Simulation summary

PBEsol run on ordered Hf0.5Zr0.5O2 [P-4m2], under biaxial strain of +1% in the (110) plane, other dimensions fixed finished: calculated VBM–CBM gap = 4.24 eV
GW (G0W0 from PBE) run on CdS (cadmium(II) sulfide) [F-43m], keeping the CdSe lattice finished: calculated VBM–CBM gap = 1.36 eV [observed: unstrained CdS (sphalerite, F-43m): band gap = 2.42 eV (298 K)]
PBE run on B20 RuGe [P213] (remark: doubtful: the gap is so narrow that the bands may be crossed or inverted) finished: calculated VBM–CBM gap = 0.14 eV [observed: band gap = 0.15 eV (B20 cubic, ceramic, electrical resistivity)]
PBE run on ordered Ba0.5Ca0.5HfO3 [P4/mmm] finished: calculated VBM–CBM gap = 3.60 eV
LDA run on AlAsS2Se2 [P-4], -2% [110] uniaxial strain finished: calculated VBM–CBM gap = 1.07 eV
HSE06@PBE run on Ca2BiTaO6 [Pmm2] finished: calculated VBM–CBM gap = 2.54 eV
r2SCAN run on cubic calcium zirconium oxide [Pm-3m] finished: calculated VBM–CBM gap = 3.91 eV
r2SCAN run on SnSb2Te4, sheet, +3% biaxial strain in its plane (remark: doubtful: the k-points may have missed a band edge, or a crossing of bands) finished: calculated VBM–CBM gap = 0.59 eV
HSEsol run on Mo3TiS5Se3 [P3m1] finished: calculated VBM–CBM gap = 0.00 eV
HSE06 run on SnGeO4, sheet, +0.8% uniaxial strain along a shortest lattice vector finished: calculated VBM–CBM gap = 4.59 eV
PBE run on Zr4BNS2 [P-3m1] finished: calculated VBM–CBM gap = 0.00 eV
LDA run on NaVS2 [P-3m1] finished: calculated VBM–CBM gap = 0.00 eV
PBEsol run on ScBSe3 [I-4m2] finished: calculated VBM–CBM gap = 0.00 eV
PBE run on ordered Ba0.5Sr0.5Zr0.5Hf0.5O3 [Pmmm] finished: calculated VBM–CBM gap = 3.37 eV
RPBE run on LiLaTiO4 [P4/nmm], (001)-plane biaxial strain: -2.25% finished: calculated VBM–CBM gap = 2.22 eV
r2SCAN run on Lu2CH2 [I-4m2], on the lattice of Y2CH2 finished: calculated VBM–CBM gap = 0.83 eV
r2SCAN+rVV10 run on PtSn3S7Se [P3m1] finished: calculated VBM–CBM gap = 0.92 eV
PBE run on CaSi2 (calcium disilicide) [P4332], keeping the SrSi2 lattice finished: calculated VBM–CBM gap = 0.00 eV [observed: unstrained CaSi2 (3-layer polytype, R-3m): band gap = 0 eV (metallic, no gap)]
HSE06@PBE run on Cs4Au6S5 [P31m], +1.5% [0001] uniaxial strain finished: calculated VBM–CBM gap = 3.13 eV
rSCAN run on CuPt-ordered In0.5Ga0.5Sb [R3m], (0001)-plane biaxial strain: -1.6% finished: calculated VBM–CBM gap = 0.00 eV [observed: unstrained In0.5Ga0.5Sb (alloy, F-43m): band gap = 0.43 eV]
LDA run on RuRhNiAl3 [P4mm] finished: calculated VBM–CBM gap = 0.00 eV
HSE06@PBE run on Ag3SnP7 [P21/m], (001)-plane biaxial strain: +1% finished: calculated VBM–CBM gap = 1.19 eV
B3LYP run on ZrSi2O6 [C222], at 3 gigapascals finished: calculated VBM–CBM gap = 7.02 eV
PBE run on ordered Ba0.8Sr0.2ZrO3 [Cmmm], (001)-plane biaxial strain: +1.5% finished: calculated VBM–CBM gap = 3.07 eV
LDA run on Sc2BiAlO6 [P-6m2], at 16 gigapascals finished: calculated VBM–CBM gap = 1.50 eV
rSCAN run on Pb2ZrNbO6 [P4mm] finished: calculated VBM–CBM gap = 0.00 eV
PBEsol run on Ge2Bi2STe4 [Cm] finished: calculated VBM–CBM gap = 0.29 eV
PBE+D3(BJ) run on 1T-SnSe2 [P-3m1], -2.25% uniaxial strain along [1-100], other dimensions held finished: calculated VBM–CBM gap = 0.23 eV [observed: unstrained SnSe2 (1T layered hexagonal (trigonal), P-3m1): band gap = 1.0 eV (optical absorption)]
r2SCAN run on Y3InN4 [R-3m], (0001)-plane biaxial strain: -1.2% finished: calculated VBM–CBM gap = 1.25 eV
r2SCAN run on Co2CuPtAl4 [P1], +1.6% strain along the [001] axis, no transverse cell relaxation finished: calculated VBM–CBM gap = 0.00 eV
PBE run on KTaS3 [R3c] finished: calculated VBM–CBM gap = 0.72 eV
TPSS run on VW3Ge4Si4 [Imm2] finished: calculated VBM–CBM gap = 0.00 eV